Simulation summary

Q: What does rev-vdW-DF2 give for monoclinic C2F6Se (P21/m, no. 11) (at p = 3 GPa)?
A: The electron effective mass is 1.88 m0.

Q: What does HSE06 give for trigonal TiTlLiF6 (P312, no. 149) (+3% biaxial strain parallel to (0001), zero out-of-plane strain)?
A: The calculated bandgap is 5.4 eV.

Task: estimate the PET-MAD-S 1.6 (machine-learned potential) result for V2GaC (P63/mmc) (+1% uniaxial strain along [1-100], other dimensions held).
Answer: total energy per atom referenced to zero strain 1.030 meV per atom and uniaxial stress (tension positive) 2.802 GPa

Q: What does vdW-DF3-opt1 give for Ca3In2O6 (I4/mmm) (remark: without LO-TO splitting)?
A: The highest-frequency Γ mode without LO–TO splitting is 679 cm^-1.

Q: What does HSE06 give for orthorhombic GeCSi6 (Cmm2, no. 35) (remark: doubtful)?
A: The calculated E_g (direct) is 0.446 eV.

Q: What does r2SCAN give for trigonal Pd7Ge2Si2 (P3m1, no. 156)?
A: The average volume per atom is 16 Å^3/atom.

Q: What does rev-vdW-DF2 give for monoclinic Se2S (P21, no. 4) (-2.4% (001) biaxial strain) (remark: doubtful: it relaxed to a cell whose proportions differ from the given one's by over 8%)?
A: The calculated E_g (direct) is 1.205 eV.

Task: estimate the LDA result for monoclinic SnGe3O8 (C2/m, no. 12).
Answer: average volume per atom 10 Å^3/atom

Q: What does SG4 give for tetragonal BaK2SiSe4 (I-42m, no. 121)?
A: The electron effective mass is 0.28 m0.

Q: What does SevenNet-0 (machine-learned potential) give for cubic AlPt3 (Pm-3m, no. 221) (+1.6% biaxial strain parallel to (110), zero out-of-plane strain)?
A: The total energy per atom referenced to zero strain is 10.95 meV per atom and the mean in-plane stress σ_∥ (positive = tensile) is 6.959 GPa.

Q: What does r2SCAN+D3(BJ) give for triclinic C17H15NO4 (P1, no. 1) (at p = 4.5 GPa)?
A: The average volume per atom is 8 Å^3/atom.
Measurements on C17H15NO4 (P1) at ambient pressure find a volume of 10.02 Å³/atom (293 K, diffraction).

Q: What does PET-OMat-S (machine-learned potential) give for tetragonal Al5CuRh4 (P4/mmm, no. 123) (remark: without LO-TO splitting)?
A: The highest-frequency Γ mode without LO–TO splitting is 386 cm^-1.

Q: What does r2SCAN give for Hf3TaS2Te5Se (Pm) (+1.5% biaxial strain in the (010) plane)?
A: The DOS within ~0.4 eV of E_F is 0.373 states/eV per atom.

Q: What does PET-OMat-S (machine-learned potential) give for tetragonal Re7V (P4/mmm, no. 123) (fixed VW7 cell)?
A: The shear modulus (VRH average) is 78.90 GPa, the Young's modulus (Voigt–Reuss–Hill average) is 214.2 GPa, the elastic stiffness coefficient c11 is 384.7 GPa, the elastic stiffness coefficient c12 is 140.5 GPa, the elastic stiffness coefficient c13 is 225.3 GPa and the elastic stiffness coefficient c33 is 297.0 GPa.

Q: What does SG4 give for tetragonal ZnPd5Zr (P4/mmm, no. 123) (remark: without LO-TO splitting)?
A: The highest-frequency Γ mode without LO–TO splitting is 252 cm^-1.

Q: What does PBEsol give for tetragonal Mo5W4Nb (P4/mmm, no. 123) (remark: without LO-TO splitting)?
A: The highest-frequency Γ mode without LO–TO splitting is 269 cm^-1.